AgMnF3 (No. 148) by PBE+U -> net magnetic moment 0.0 μB per atom
NbWC2 (P-6m2) by DFT-PBEsol -> density 10.11 g/cm³, mean distance to the nearest neighbour 2.098 Å, lattice constant a 3.634 Å, lattice constant c 4.322 Å, mean distance from the Nb site to its 4 nearest neighbours 2.114 Å
In2Al3As5 (No. 160), under biaxial strain of +3% in the (0001) plane by PBE+SOC -> mean electron effective mass 0.05 electron masses
wurtzite aluminium nitride by DFT-PBEsol -> theoretical smallest direct gap 3.957 eV [experimental value: band gap 6.2 eV (2H, direct)]
zincblende cadmium monosulfide (No. 216) by DFT (LDA) -> shear modulus (Hill average) 18.25 GPa, Young's modulus (Hill average) 50.02 GPa, elastic constant C11 77.85 GPa, elastic constant C12 57.53 GPa, elastic constant C44 27.00 GPa [experimental value: CdS (hexagonal, P63mc): shear modulus 15 GPa (polycrystal, 293 K), Young's modulus 42 GPa (polycrystal, 293 K)]
AgInAsCl (I212121), -1.5% biaxial strain in the (001) plane by SevenNet-0+D3(BJ) (machine-learned potential) (remark: doubtful: it relaxed to a cell whose proportions differ from the given one's by over 8%) -> energy relative to the unstrained cell 1.694 meV/atom, mean in-plane stress, positive in tension -0.594 GPa
lead zirconate titanate 50/50 (No. 99), +0.5% strain applied along the [110] axis by CHGNet 0.3.0 (machine-learned potential) -> energy relative to the unstrained cell 0.111 meV/atom, uniaxial stress, positive in tension 0.523 GPa
Ti4MoN5 (No. 166), +3% strain applied along the [0001] axis by GFN1-xTB (tight binding) -> volume 10 Å³ per atom
yttrium monoaluminate (No. 167), under biaxial strain of +0.5% in the (0001) plane by PET-MAD-S 1.6 (machine-learned potential) -> volume 10 Å³ per atom [experimental value: unstrained YAlO3 (P63/mmc): volume 12.34 Å³/atom (diffraction)]
SnSi4C5 (P3m1), +0.8% biaxial strain in the (0001) plane by GW (G₀W₀@PBE) -> theoretical band gap 1.4 eV
InGaP2 (P3m1), +3% biaxial strain in the (0001) plane by DFT-PBE -> mean electron effective mass 0.16 electron masses [experimental value: InGaP2 (alloy, F-43m): electron mass 0.092 m_e (film, optically detected cyclotron resonance)]
MnFe3 (P4/mmm) by PW91 (remark: doubtful: it includes the strain energy of another functional's geometry) -> formation energy 0.1 eV per atom
LaScTa2O8 (No. 8), +2% strain applied along the [100] axis by DFT-PBEsol -> longest distance from Ta to its first shell of neighbours 2.170 Å, mean transverse strain -0.304 %
RhCo (No. 164) by SevenNet-0 (machine-learned potential) -> shear modulus (Hill average) 65.72 GPa, Young's modulus (Hill average) 179.0 GPa, elastic constant C11 338.3 GPa, elastic constant C12 224.3 GPa, elastic constant C13 112.6 GPa, elastic constant C33 371.9 GPa
Li2Ag3FeF8 (R-3m) by DFT-r2SCAN -> largest spin moment on one atom 4.280 μB
NiCu2Al (No. 65), under biaxial strain of +1.5% in the (010) plane by DFT-PBE -> volume 12 Å³ per atom
Pt3Pd2Ni3Si4 (No. 6) by DFT-r2SCAN (remark: doubtful: it includes the strain energy of another functional's geometry) -> formation energy -0.6 eV per atom
SnGe3Si2N8 (No. 6), [001], [010] shear strain component = +4.5% by PBE+D3 -> mean electron effective mass 0.29 electron masses
moschelite (dimercury diiodide), -0.75% strain applied along the [100] axis by rev-vdW-DF2 -> energy relative to the unstrained cell 0.017 meV/atom, uniaxial stress, positive in tension -0.061 GPa
TiMoRu3Ni3 (No. 99) by BLYP -> density of states within about 0.2 eV of the Fermi level 0.785 states/eV per atom
In2AlP2As (No. 156), (0001) plane strained biaxially by +3%, remaining dimensions unchanged by HSE06@PBE -> theoretical band gap 1.0 eV
GeSi3O8 (No. 12), 2 GPa by DFT-PBEsol -> longest distance from O to its first shell of neighbours 1.891 Å, change in volume -0.715 %
In2Al3P4As (No. 160) by DFT-PBEsol (remark: without LO-TO splitting) -> highest zone-center phonon frequency 455 cm⁻¹
sodium tetrahydridoborate (No. 63) by DFT-PBEsol -> volume 10 Å³ per atom
Ba3ZnP2Te (P4/mmm) by DFT (LDA) -> theoretical smallest direct gap 0.608 eV
La2NiTiO6 (No. 123), constrained to the La2NiHfO6 lattice by DFT-PBEsol -> theoretical band gap 0.0 eV
CuScHfTiO6 (R3) by DFT-r2SCAN (remark: doubtful) -> hole mass (harmonic mean over directions) 3.830 m_e
Co2PtPd (P4mm), -3.6% biaxial strain in the (110) plane by r²SCAN+rVV10 -> net magnetic moment 1.2 μB per atom
karelianite (divanadium trioxide) by rSCAN (remark: doubtful) -> density of states within about 0.2 eV of the Fermi level 0.504 states/eV per atom, spin polarisation near the Fermi level 36.74 %
TaSiC2 (No. 156) by DFT-PBEsol -> density 7.935 g/cm³, mean distance to the nearest neighbour 1.956 Å, lattice constant a 3.195 Å, lattice constant c 5.516 Å, mean distance from the Ta site to its 4 nearest neighbours 2.075 Å
W4S5Te3 (Pm) by PBE+D3(BJ) -> lattice constant a 5.654 Å, lattice constant b 3.274 Å, lattice constant c 12.90 Å, density 8.888 g/cm³, mean distance to the nearest neighbour 2.489 Å, β of the conventional cell 90.11 °
SnGe3SSe3 (No. 6), 1 GPa by rev-vdW-DF2 -> hole mass (harmonic mean over directions) 0.290 m_e